DFT results

LiCuCl2 (lithium copper chloride) (#156), (11-20) surface plane, 3.9 Å thick | PBEsol+D3(BJ) | CBM depth below vacuum 2.09 eV
Pb2O3 (Cmcm), (010) surface, 16.6 Å film | vdW-DF2 (remark: doubtful: it includes the strain energy of another functional's geometry) | surface energy per unit area 0.66 J/m^2
As2Se3 (arsenic selenide) (#12), atomically thin sheet, layer count 1 | PBE0@PBE | calculated band gap 1.89 eV; vs experiment: bulk As2Se3 (amorphous): optical gap 1.8 eV (approximate)
AuAg3 (P63/mmc) | DFT-PBE | V/N 17.9 Å^3/atom
B2 CoFe | DFT-PBEsol | density of states within about 0.2 eV of the Fermi energy 0.726 states/eV per atom | degree of spin polarisation around E_F -60.66 % | maximum atom-resolved spin moment 2.725 μB; vs experiment: ordered moment 2.9 μB (for Fe)
Cd5S2SeTe2 (#8), neutral V_S defect (site 1 of 2), 30 atoms per supercell | DFT-PBE | calculated maximum bandgap in the neighbourhood of the Fermi energy 0.362 eV | calculated highest occupied to lowest unoccupied eigenvalue gap 0.362 eV
β-gallium(III) oxide (1 0 0), 12.1 Å thick | RPBE (remark: doubtful: it includes the strain energy of another functional's geometry) | surface energy per unit area 0.31 J/m^2
ScNi2Si2 (I4/mmm), neutral Si-on-Ni antisite, 25-atom cell | DFT-r2SCAN | density of states within about 0.4 eV of the Fermi energy 0.491 states/eV per atom
TiVSi4 (titanium vanadium silicide) (#13), (0 0 1) surface plane, 6.1 Å thick | r2SCAN+rVV10 | net spin moment 0.20 μ_B/atom
NbSSe (#6), atomically thin sheet, layer count 1 | PBE+rVV10L | electron work function 5.80 eV
HfZrN2 (hafnium zirconium nitride) (#141) | DFT-PBE | V/N 11.9 Å^3/atom
GeSi2O6 (#5), In_Ge defect, 1 out of 4 | PBEsol0 | calculated maximum bandgap in the neighbourhood of the Fermi energy 5.563 eV | calculated highest occupied to lowest unoccupied eigenvalue gap 0.000 eV | total spin magnetic moment of the cell 1 μB | maximum atom-resolved spin moment 0.175 μB
Pb4S2TeSe (#42) | MACE-MPA-0 (machine-learned potential) | E_form -0.48 eV/atom
Cd2HgZn2S5 (R3m), (11-20) surface, 8.1 Å film | DFT-PBE | calculated direct band gap 1.522 eV
SnScInSe4 (F222) | DFT-r2SCAN | density of states within about 0.4 eV of the Fermi energy 0.202 states/eV per atom
Ta12SnGeSi2 (#202) | PET-OMAD-S (machine-learned potential) | compression modulus 187 GPa
TiZrCN (#160), Si_C defect, 1 out of 7 | DFT-PBEsol | substitutional energy 3.16 eV
Ge3SiO8 (#3), neutral Si_Ge defect (site 3 of 3), 24-atom supercell, referenced to the pure elements | rSCAN (remark: doubtful: it includes the strain energy of another functional's geometry) | formation energy E_f -2.73 eV
CoCu (P-6m2) | PW91 | V/N 11.4 Å^3/atom
Hf2CSi (#44), Sn_Si defect, Sn doping level: 25% | DFT-r2SCAN | unit-cell parameter a 3.136 Å | unit cell dimension b 7.683 Å | c 5.036 Å | average bond length at the dopant site (2 nearest neighbors) 2.372 Å | relative change in volume per atom 4.424 %
RbLiO (P63/mmc), (11-20) surface, 6.8 Å film | DFT (LDA) | surface energy per unit area 0.62 J/m^2
perovskite RbVF3 | DFT-PBEsol | maximum atom-resolved spin moment 2.516 μB
ScNbC2 (R-3m), (11-20) surface, 4.8 Å film | DFT-PBEsol | surface energy per unit area 3.42 J/m^2
Ga2AlAs3 (gallium aluminum arsenide) (#44), (1 0 0) surface plane, 8.0 Å thick | HSE06@PBE | CBM depth below vacuum 3.73 eV
Li11Mg intermetallic (#187), Cu_Li defect (site 4 of 6), 1 out of 44 | DFT-PBE | density of states within about 0.4 eV of the Fermi energy 0.436 states/eV per atom
CaCd2Sb2 (calcium cadmium antimonide) (#12) | r2SCAN+rVV10 | V/N 28.4 Å^3/atom; vs experiment: CaCd2Sb2 (P-3m1): volume 28.44 Å³/atom (diffraction)
ScGaN2 (scandium gallium nitride) (#156), (11-20) surface plane, 5.1 Å thick | DFT-PBE | VBM depth below vacuum 4.35 eV
ZnSiAsSb, slab model of the (11-20) surface, around 8 Å in thickness, indices relative to the ordered structure's axes, outermost As exchanged for Bi | PW91 | VBM depth below vacuum 4.43 eV
WMoSe4 (C2/m), sheet, 2 layers | PBE+D3(BJ) | VBM depth below vacuum 5.00 eV
In2Ga3AlN6 (indium gallium aluminum nitride) (#156), P_N defect (site 6 of 6), 1 out of 24 | MACE-MPA-0 (machine-learned potential) | substitutional energy 1.86 eV
CuBiO3 (copper bismuth oxide) (#167) | WC | density of states within about 0.4 eV of the Fermi energy 0.599 states/eV per atom
Si4C3Ge (Pm), Ga substituting for Si (next to 4 C), 1 in 16 | DFT-PBEsol | substitutional energy -0.48 eV